formula & symmetry & case & method & remark & result & measured \\
\hline
tetragonal Sc$_2$HfTiRu$_2$Co$_2$ & P4mm, no. 99 & superlattice period 1 + 1 & r²SCAN & - & calculated band gap 0.00 eV & - \\
monoclinic LaYAs$_2$Te$_2$ & P2$_1$/m, no. 11 & superlattice period 2 + 2 & PET-MAD-S 1.6 (machine-learned potential) & - & V/N 27.6 Å3/atom & - \\
tetragonal TiRh$_4$ZnCdAl & P4/mmm, no. 123 & superlattice period 1 + 1 & PET-MAD-S 1.6 (machine-learned potential) & - & V/N 14.4 Å3/atom & - \\
Mg2Si & Fm-3m & - & PET-OMat-S (machine-learned potential) & - & longitudinal wave speed c$_L$ in a polycrystal 7.870 km s⁻¹; transverse elastic wave velocity in the polycrystal 4.818 km s⁻¹; Debye temperature (elastic) 569.5 K & Debye temperature = 578 K (from elastic constants, from measured elastic constants) \\
tetragonal Ti$_2$Ge & I4/mcm, no. 140 & - & MS2 & - & calculated band gap 0.00 eV & - \\
orthorhombic ordered TiSi$_{0.5}$Ge$_{0.5}$ & Pmc2$_1$, no. 26 & superlattice period 1 + 1 & r²SCAN & - & electronic DOS in a window of about ±0.4 eV centered on the Fermi energy 0.383 states/eV per atom & - \\
monoclinic YLuBi$_2$O$_8$ & C2, no. 5 & superlattice period 1 + 1 & PBEsol & - & harmonic mean of the directional hole effective masses 2.627 m_0; VRH shear modulus G 58.35 GPa; Hill Young's modulus E$_H$ 153.6 GPa; max. Γ phonon freq. (computed cell) 613.0 cm-1; Poisson's ratio (Voigt–Reuss–Hill average) 0.317; longitudinal wave speed c$_L$ in a polycrystal 4.989 km s⁻¹ & - \\
Mn2CoRhZn4 & P4/mmm & superlattice period 1 + 1 & MACE-MPA-0 (machine-learned potential) & - & incompressibility 139 GPa & - \\
scandium(III) selenide & - & two-dimensional (2D) nanosheet, parallel-stacked bilayer with Se directly above non-interfacial Se & r2SCAN+D3(BJ) & - & interlayer binding energy of the bilayer 0.319 J m-2 & - \\
Ti2PSe2 & - & sheet & PET-OMAD-S (machine-learned potential) & doubtful: it includes the strain energy of another functional's geometry & E$_{form}$ -1.19 eV atom⁻¹ & - \\
cubic MoPt$_3$ & Pm-3m, no. 221 & - & SCAN+rVV10 & doubtful: it includes the strain energy of another functional's geometry & E$_{form}$ -0.23 eV atom⁻¹ & - \\
Hf2Fe3As2 & R3m & - & PBEsol & - & harmonic mean of the directional hole effective masses 0.461 m_0 & - \\